Q: What does DFT-PBE give for rutile-type IrO2 (-0.8% [100] uniaxial strain)?
A: The volume per atom is 10.9 Å³/atom.
In experiments on unstrained IrO2 (P42/mnm), the volume is 10.68 Å³/atom (diffraction).